With rev-vdW-DF2, we obtain for CdPSe3 (R-3) a directionally averaged hole effective mass (harmonic mean) of 0.939 m_0. With revPBE, we obtain for ordered Na0.5Li0.5Ta0.5Nb0.5O3 (R3) a directionally averaged hole effective mass (harmonic mean) of 3.211 m_0. Calculations on Na4RuIrO6 (C2) with PBE (remark: doubtful: the gap is so narrow that the bands may be inverted) yield a directionally averaged hole effective mass (harmonic mean) of 2.116 m_0. With r2SCAN+D3(BJ), we obtain for δ-GaSe (P6_3mc) a directionally averaged hole effective mass (harmonic mean) of 0.310 m_0. Measurements on GaSe (P63mc) find a hole mass of 1.33 m_e (film, 2 layers, in the basal plane, room-temperature ARPES). Calculations on ordered Mg0.25Zn0.75Cl2 (P1) with r2SCAN yield a directionally averaged hole effective mass (harmonic mean) of 1.446 m_0 and a formation energy referenced to the Pna21 phases of ZnCl2 and MgCl2 of 0.892 meV per atom. With revPBE+D3(BJ), we obtain for Tl3AlGa2Se5Te (Cm) a directionally averaged hole effective mass (harmonic mean) of 0.140 m_0. With r2SCAN, we obtain for BaSrHf2O6 (Cmcm) (remark: doubtful) a directionally averaged hole effective mass (harmonic mean) of 1.927 m_0. With PBE, we obtain for an ultrathin sheet of ordered W0.5Mo0.5Te2 (C2/m) (thickness 1 layer) a directionally averaged hole effective mass (harmonic mean) of 0.546 m_0.